Simulation summary

According to r2SCAN, tetragonal VNbO4 (P-4m2, No. 115) (at p = 4 GPa) has a total magnetic moment per atom of 0.3 Bohr magnetons per atom.
At the PBE level, monoclinic YScSi2O7 (C2/m, No. 12) (C2 configuration, 67% heteroatomic pairs) (remark: doubtful: it includes the strain energy of another functional's geometry) shows a configurational energy relative to the ordered C2 structure containing 100% unlike pairs of 0.870 meV per atom.
At the r2SCAN level, orthorhombic Cu2NiSn (Amm2, No. 38) (+2% (001) biaxial strain) shows a calculated bandgap of 0.0 eV.
According to PET-OMat-S (machine-learned potential), Ti2PtCo (P4/mmm) has a V/N of 15 Å³ per atom.
At the rVV10 level, trigonal SbTe (P-3m1, No. 164) shows a V/N of 34 Å³ per atom.
At the PBEsol level, orthorhombic WSnS2Te2 (Imm2, No. 44) (-0.5% (100) biaxial strain) shows a V/N of 27 Å³ per atom.
According to PBE, rhombohedral Mg3Zn4O7 (R3m, No. 160) (R3m configuration, 29% heteroatomic pairs) has a calculated Eg^dir of 1.218 eV.
According to PET-MAD-S 1.6 (machine-learned potential), Nb4VC2N3 (P-6m2) has a stiffness matrix element C44 of 143.8 GPa.
At the PBE+D3(BJ) level, CdI2-type NiO2 ((0001) plane strained biaxially by +1.5%, remaining dimensions unchanged) (remark: doubtful) shows a mean electronic dielectric constant ε∞ of 13.55.
According to GFN1-xTB (tight binding), orthorhombic Pd (Cmcm, No. 63) has a V/N of 16 Å³ per atom. In experiments on Pd (Fm-3m), the volume is 14.75 Å³/atom (diffraction).
According to MACE-MPA-0+D3(BJ) (machine-learned potential), Al3As2Sb (Pm) has a formation energy per atom of -0.3 eV/atom.
At the r2SCAN+D3(BJ) level, trigonal TiWS2Te2 (P3m1, No. 156) shows a volumetric mass density of 6.877 g cm⁻³, an average nearest-neighbor distance of 2.530 Å, a length of lattice vector a of 3.428 Å, a cell length c of 13.08 Å and an average of the 6 shortest interatomic distances from the W site of 2.584 Å.
According to MACE-MPA-0 (machine-learned potential), trigonal Ti2MoN3 (P-3m1, No. 164) has a bulk elastic modulus of 254 GPa.
At the PET-OMat-S (machine-learned potential) level, TiMn2 (P63/mmc) (+2% biaxial strain in the (0001) plane) shows a ΔE vs. the undeformed cell of 8.492 meV per atom and an average in-plane stress (tensile positive) of 5.204 GPa.
According to revPBE, tetragonal ordered Si1.5Ge0.5C (I-4m2, No. 119) has a V/N of 14 Å³ per atom.
According to LDA, tetragonal GdScSi4 (I-4m2, No. 119) (constrained to the GdYSi4 lattice) has a total magnetic moment per atom of 1.1 Bohr magnetons per atom.
According to PBE+D3(BJ), In3GaSe4 (P3m1) (-2.4% uniaxial strain along [1-100]) has a V/N of 28 Å³ per atom.
According to vdW-DF-C09, tetragonal FeCo7 (P4/mmm, No. 123) has a calculated bandgap of 0.0 eV.
At the HSE06@PBE level, monoclinic BiCl (C2/m, No. 12) shows a calculated bandgap of 0.9 eV.
At the PBEsol level, trigonal CoZnO2 (P3m1, No. 156) (remark: not the ground state; doubtful: the average over energy may be far from the value at the Fermi level itself, and can even change the other way) shows a DOS within ~0.2 eV of EF of 0.571 states/eV per atom.
According to PBE, orthorhombic Y2Co3P4 (Ibam, No. 72) has a maximum atom-resolved spin moment of 0.520 μB.
At the PBE0@PBE level, Ba2MgGe2O7 (P-421m) shows a calculated bandgap of 6.3 eV.
According to PBE+D3(BJ), trigonal ordered PtSSe0.75Te0.25 (P3m1, No. 156) has a formation energy per atom of 0.0 eV/atom.
According to SCAN, Sr4Nb2O9 (P-3m1) (on the lattice of Ba4Nb2O9) (remark: doubtful) has a direction-averaged hole mass mh (harmonic mean) of 2.036 m_e.